Computed values

compound; symmetry; system; functional; remark; calculated smallest direct gap [eV]; expt.
NaFeN; P63mc; -; DFT-HSE06; -; 1.380; -
KBaZrNbO6; F-43m; -; rSCAN; -; 2.744; -
Ge3Si5; Pmm2; +2% biaxial strain in the (001) plane; DFT-PBEsol; doubtful: the gap is so narrow that the bands may be crossed or inverted; 0.178; -
defect chalcopyrite HgGa2Se4; -; uniaxially strained by +1.5% along [001]; GW (G₀W₀@PBE); -; 1.786; unstrained HgGa2Se4 (thiogallate, I-4): smallest direct gap = 1.95 eV (300 K, optical)
Sn2SiS4; P21/c; uniaxially strained by +4.5% along [010]; HSE06@PBE; -; 2.716; unstrained Sn2SiS4 (monoclinic, P21/c): band gap = 2.0 eV
LaNbO4; P2/c; -; HSE06@PBE; -; 5.691; LaNbO4 (C2/c): optical gap = 4.35 eV (from a fit that allows for excitons, at an unstated temperature, by diffuse reflectance, on a powder)
Mg3H4O5; P-3m1; -; rev-vdW-DF2; -; 3.911; -
ordered Mg0.5Zn0.5Se; P3m1; uniaxially strained by +1.5% along [0001]; HSE06@PBE; -; 2.612; -
InGa5Al2N8; I-4m2; -; HSE06@PBE; -; 2.967; -
Ga5AlP6; P3m1; -; GW (G₀W₀@PBE); -; 2.512; -
ZnS; P3m1; uniaxially strained by +2.4% along [1-100]; HSE06@PBE; -; 3.215; unstrained ZnS (β, F-43m): band gap = 3.6 eV (0 K)
Hf2SiN4; R3m; -; PBE0@PBE; -; 1.669; -
YC3O6H3; R3m; at the lattice parameters of NdC3O6H3; DFT-HSE06; -; 5.825; -
cubic SrF2; Fm-3m; -; GW (G₀W₀@PBE); -; 10.10; -
zinc-blende InP; F-43m; -; DFT-HSE06; -; 1.461; band gap = 1.35 eV (300 K)
Ba3SrNb2O9; P63/mmc; -; DFT-PBEsol; -; 3.433; -
K2Na2OBr2; I4/mmm; -; HSE06@PBE; -; 2.680; -
ScNbO4; Cmmm; -; GW (G₀W₀@LDA); -; 3.621; ScNbO4 (monoclinic wolframite-type, P2/c): band gap = 4.8 eV (powder, UV-vis diffuse reflectance)
Pb3SnTi2O9; Cmmm; -; PBE+U; -; 2.707; -
ordered Cd0.75Zn0.25Br2; -; two-dimensional crystal; HSE06@PBE; -; 4.688; -
cubic BaZrO3; Pm-3m; biaxial ε∥ = +4.5%, (001) plane; DFT (LDA); -; 2.958; unstrained BaZrO3 (cubic perovskite, Pm-3m): smallest direct gap = 4.89 eV (UV-visible transmittance)
BaSrHf2O6; Amm2; -; WC; -; 3.789; -
In5Cl9; R-3c; -; HSE06@PBE; -; 3.644; -
ordered MoSe0.5Te1.5; P-6m2; biaxial ε∥ = -2%, (0001) plane; HSE06@PBE; -; 1.114; -
ScYAlInO6; R3; -; RPBE; -; 3.978; -
baddeleyite-type HfO2; -; -; DFT-PBEsol; -; 4.038; smallest direct gap = 5.61 eV (monoclinic, powder, 300 K, diffuse reflectance)
cubic Li2S; -; -; PBE+D3; -; 4.457; -
SiGeP2O; P21; biaxial ε∥ = +1.5%, (010) plane; BLYP; -; 1.639; -
Sc2InAlO6; R3; -; LAK; -; 4.529; -
Zn4SeS3; P-43m; at 5 GPa; DFT-PBEsol; -; 2.005; -
InAlPAs; P3m1; -; rSCAN; -; 1.093; -
Sn2Ge2Se3Te; Pm; +2.25% shear strain between [010] and [001]; GW (G₀W₀@PBE); doubtful: the k-points may have missed a band edge, or a crossing of bands; 0.967; -